Computed values

According to PBE+D2, MnCl2 in Fm-3m (remark: not the ground state) has a mean atomic volume of 21.3 Å3/atom.
At the HSE06@PBE level, LaYAl2O6 in R32 (+1% uniaxial strain along [0001], other dimensions held) shows a calculated E_g^dir of 6.758 eV.
According to DFT-PBE, Al2CdPt in P-3m1 has a DOS near E_F (about ±0.2 eV) of 0.517 states/eV per atom and an average v_F of 7.285 10⁵ m/s.
According to HSE06@PBE, B3Al2As5 in C2 has a calculated E_g of 1.62 eV.
According to vdW-DF2, Sn3TiSe8 in P2/m (+2.25% equibiaxial strain in (100)) (remark: doubtful: it relaxed to a cell whose proportions differ from the given one's by over 8%) has a DOS near E_F (about ±0.4 eV) of 0.688 states/eV per atom, a total energy per atom referenced to zero strain of 5.628 meV/atom and a ⟨σ_∥⟩ (tension positive) of 1.300 GPa.
At the DFT-PBE level, Fe2Ca3Li10 in P6_3/mmc shows a heat of formation of 0.17 eV/atom.
According to AM05, ordered In0.5Ga0.25Al0.25Sb in P-42m has a modulus of rigidity (Hill average) of 24.06 GPa, a polycrystalline Young's modulus (Hill) of 60.22 GPa, an elastic tensor component C11 of 63.86 GPa, an elastic tensor component C12 of 31.49 GPa, an elastic tensor component C13 of 27.86 GPa and an elastic tensor component C33 of 61.96 GPa.
At the GW (G0W0@PBE) level, SiSe2 in I-42d shows a calculated E_g of 3.62 eV. Experimentally, SiSe2 (phase not stated) has a band gap of 2.4 eV.
According to DFT-PBE, wurtzite lithium chloride has a frequency of the lowest Γ-point optical mode (negative values denote imaginary frequencies) of 73.44 cm^-1.
According to DFT (LDA), AgLiS2 in Pnnm (+1.5% uniaxial strain parallel to [001]) has a calculated E_g^dir of 0.735 eV.
At the DFT-PBEsol level, MoCrN2 in P-3m1 shows a ρ of 8.246 g cm⁻³, an average nearest-neighbor distance of 2.053 Å, a unit cell dimension a of 2.765 Å, a unit-cell edge length c of 5.353 Å and an average distance from the Cr site to its 6 nearest neighbors of 2.022 Å.
At the GFN1-xTB (tight binding) level, CuAu-ordered Ga2PAs in P-4m2 shows an elastic tensor component C44 of 41.55 GPa, a VRH Poisson's ratio of 0.273, an empirical-model Hv of 5.066 GPa, a polycrystalline longitudinal elastic wave velocity v_l of 4.946 km/s, a polycrystalline transverse sound velocity of 2.763 km/s and a Debye temperature Θ_D from the average sound velocity of 321.2 K.
According to GFN1-xTB (tight binding), ReMo2WS8 in P3m1 has a DOS near E_F (about ±0.4 eV) of 0.289 states/eV per atom.
According to DFT-r2SCAN, CrGeO3 in R-3 has a net magnetic moment μ of 0.00 μ_B/atom.
According to revPBE+D3(BJ), BiCuCs2Cl6 in P4/mmm (remark: doubtful: it includes the strain energy of another functional's geometry) has a heat of formation of -1.35 eV/atom.
At the rev-vdW-DF2 level, PbCdCu2O4 in P4mm shows a ρ of 7.238 g cm⁻³, an average nearest-neighbor distance of 2.053 Å, a unit cell dimension a of 3.902 Å, a unit-cell edge length c of 7.693 Å and an average distance from the Cu site to its 4 nearest neighbors of 1.983 Å.
At the MACE-MPA-0 (machine-learned potential) level, V2HfO6 in P-3m1 shows a modulus of rigidity (Hill average) of 77.54 GPa, a polycrystalline Young's modulus (Hill) of 210.3 GPa, an elastic tensor component C11 of 344.5 GPa, an elastic tensor component C12 of 171.4 GPa, an elastic tensor component C13 of 209.1 GPa and an elastic tensor component C33 of 324.3 GPa.
According to DFT-PBEsol, ordered Ga0.5Al0.5Bi in R3m (remark: doubtful) has a DOS near E_F (about ±0.2 eV) of 0.051 states/eV per atom.
At the AM05 level, HfZr2N3 in P-6m2 (+1% biaxial strain in the (0001) plane) shows a DOS near E_F (about ±0.4 eV) of 0.238 states/eV per atom.
At the DFT-PBE level, MoNb5C3B3 in P3m1 shows a heat of formation of -0.46 eV/atom.
According to DFT-PBEsol, γ-phosphorus(V) nitride in Imm2 (-1.2% uniaxial strain parallel to [001]) has a total energy per atom referenced to zero strain of 0.844 meV/atom and an axial stress under uniaxial loading (tensile positive) of -2.169 GPa.
At the SevenNet-0 (machine-learned potential) level, honeycomb sodium iridate shows a mean atomic volume of 11.8 Å3/atom.
According to DFT-PBE, Ba3HfTi2O9 in P4mm (-3% uniaxial strain along [001]) has a calculated E_g^dir of 1.916 eV.
According to DFT-PBE, Al3ScO6 in Pm (with the lattice vectors of GaAl3O6) has a hole effective mass m_h* harmonically averaged over directions of 0.834 m₀.
At the SevenNet-l3i5 (machine-learned potential) level, MgZnO2 in R-3m shows a modulus of rigidity (Hill average) of 66.02 GPa, a polycrystalline Young's modulus (Hill) of 174.3 GPa, a relative energy vs. the Cm polymorph of 36.39 meV/atom, a VRH Poisson's ratio of 0.320, a polycrystalline longitudinal elastic wave velocity v_l of 6.998 km/s and a polycrystalline transverse sound velocity of 3.601 km/s.
According to DFT-r2SCAN, PdPt3GeSi3 in Pm (+0.5% equibiaxial strain in (010)) has a unit cell dimension a of 5.688 Å, a cell length b of 3.579 Å, a unit-cell edge length c of 6.071 Å, a ρ of 11.40 g cm⁻³, an average nearest-neighbor distance of 2.433 Å and a min. Pd–1NN distance of 2.464 Å.
At the PBE+D3(BJ) level, ordered AlTe0.25Se0.25S0.5 in P3m1 (+1.5% equibiaxial strain in (0001)) shows a total energy per atom referenced to zero strain of 3.669 meV/atom and a ⟨σ_∥⟩ (tension positive) of 1.614 GPa.
According to PET-OMat-S (machine-learned potential), ZrSi5N8 in R-3m has an elastic tensor component C44 of 178.8 GPa, a VRH Poisson's ratio of 0.193, a polycrystalline longitudinal elastic wave velocity v_l of 10.59 km/s, a polycrystalline transverse sound velocity of 6.534 km/s and a Debye temperature Θ_D from the average sound velocity of 1016 K.
At the MACE-MPA-0 (machine-learned potential) level, TiCu in P63/mmc shows a heat of formation of 0.33 eV/atom. Experiment gives TiCu (P4/nmm) a formation enthalpy of -22.25 kJ/mol, or -0.1153 eV/atom (calorimetry).
According to DFT-r2SCAN, Al2InN3 in Cmc2_1 has a longest center-to-vertex distance in the N coordination polyhedron of 1.900 Å.
According to DFT-PBE, ordered Cd0.5Hg0.5Se in R3m has a modulus of rigidity (Hill average) of 14.33 GPa, a polycrystalline Young's modulus (Hill) of 38.75 GPa, an elastic tensor component C11 of 67.85 GPa, an elastic tensor component C12 of 34.30 GPa, an elastic tensor component C13 of 29.50 GPa and an elastic tensor component C33 of 71.03 GPa.
At the DFT-PBE level, SrPbZr2O6 in Pmm2 (-3.6% uniaxial strain along [010]) shows a unit cell dimension a of 4.159 Å, a cell length b of 8.048 Å, a unit-cell edge length c of 4.406 Å, a ρ of 6.454 g cm⁻³, an average nearest-neighbor distance of 2.138 Å and a min. Pb–1NN distance of 2.507 Å.